Simulation summary

monoclinic InGa4AlP6 (indium gallium aluminum phosphide) [Cm, no. 8], +1.5% biaxial strain parallel to (100)
functional: PBEsol
cell volume per atom: 21.4 Å³ per atom

full-Heusler Co2MnGe
functional: PBE
cell volume per atom: 11.8 Å³ per atom

hexagonal LaRu3Si2 (lanthanum ruthenium silicide) [P6/mmm, no. 191], -1% biaxial strain parallel to (10-10)
functional: PET-OMat-S (machine-learned potential)
cell volume per atom: 16.7 Å³ per atom
experiment: unstrained LaRu3Si2 (P63/m): volume = 16.55 Å³/atom (diffraction)

orthorhombic AlCuSiO4 [I2_12_12_1, no. 24], at p = 3 GPa
functional: r²SCAN
cell volume per atom: 10.6 Å³ per atom

rhombohedral TaWC2 (tantalum tungsten carbide) [R-3m, no. 166], +3.6% strain applied along the [0001] axis
functional: PBE
cell volume per atom: 11.0 Å³ per atom

trigonal HfZrCl6 (hafnium zirconium chloride) [P312, no. 149], at p = 3 GPa
functional: PBE+D3(BJ)
cell volume per atom: 21.7 Å³ per atom

tetragonal Ba2ZrTiO6 (barium zirconium titanium oxide) [P4mm, no. 99], +2% strain applied along the [100] axis
functional: LDA
cell volume per atom: 13.4 Å³ per atom

orthorhombic VBaO2S [Pmm2, no. 25], nonmagnetic calculation
functional: PBEsol
cell volume per atom: 16.8 Å³ per atom

L12 Pt3Mn [Pm-3m]
functional: r²SCAN
cell volume per atom: 14.9 Å³ per atom
experiment: volume = 14.83 Å³/atom (diffraction)

monoclinic Ba2SrTi3O9 (barium strontium titanium oxide) [Cm, no. 8], -1% biaxial strain parallel to (001)
functional: PBE
cell volume per atom: 12.8 Å³ per atom

orthorhombic ZrHf2TiS8 (zirconium hafnium titanium sulfide) [C222, no. 21], +2% strain applied along the [001] axis
functional: PET-OMAD-S (machine-learned potential)
cell volume per atom: 21.7 Å³ per atom

trigonal Ge2SbGaTe5 [P3m1, no. 156], +2.4% biaxial strain parallel to (0001)
functional: rev-vdW-DF2
cell volume per atom: 28.9 Å³ per atom

rhombohedral CrFeO3 (chromium iron oxide) [R32, no. 155]
functional: PET-OMat-S (machine-learned potential)
cell volume per atom: 10.4 Å³ per atom

Sr2NbAgO6 [Fm-3m]
functional: PBE
cell volume per atom: 13.8 Å³ per atom

TiTaSi2 [Immm], +2% biaxial strain in the (010) plane
functional: MACE-MPA-0 (machine-learned potential)
cell volume per atom: 15.3 Å³ per atom

monoclinic TaNbC2 (tantalum niobium carbide) [Cm, no. 8], +0.5% strain applied along the [001] axis
functional: PBEsol
cell volume per atom: 11.0 Å³ per atom

monoclinic Na2In2S3 (sodium indium sulfide) [C2/m, no. 12], -0.8% biaxial strain parallel to (010)
functional: PBE
cell volume per atom: 25.2 Å³ per atom

Sb2SSeTe [R3m], +0.75% biaxial strain in the (0001) plane
functional: PET-MAD-S 1.6+D3(BJ) (machine-learned potential)
cell volume per atom: 28.0 Å³ per atom

corundum-type gallium oxide, +0.5% biaxial strain parallel to (0001)
functional: PET-OMAD-S (machine-learned potential)
cell volume per atom: 9.8 Å³ per atom
experiment: unstrained Ga2O3 (C2/m): volume = 10.44 Å³/atom (273 K, diffraction)

TaNbN2 [P-6m2], +2% uniaxial strain along [0001]
functional: PET-OMAD-S (machine-learned potential)
cell volume per atom: 10.8 Å³ per atom

B1 calcium oxide, at p = 8 GPa
functional: rigid-ion Morse (force field)
cell volume per atom: 12.9 Å³ per atom
experiment: CaO (Fm-3m) at ambient pressure: volume = 13.92 Å³/atom (300 K, diffraction)

rhombohedral HfSiC2 [R3m, no. 160], +1% biaxial strain parallel to (0001)
functional: PET-MAD-S 1.6+D3(BJ) (machine-learned potential)
cell volume per atom: 13.1 Å³ per atom

CoPt2Cu2 [R3m], -1.5% uniaxial strain along [11-20]
functional: EAM (force field)
cell volume per atom: 12.5 Å³ per atom

tetragonal copper indium oxide [P4mm, no. 99], at p = 9 GPa
functional: SevenNet-l3i5 (machine-learned potential)
cell volume per atom: 11.6 Å³ per atom
experiment: CuInO2 (R-3m) at ambient pressure: volume = 13.60 Å³/atom (diffraction)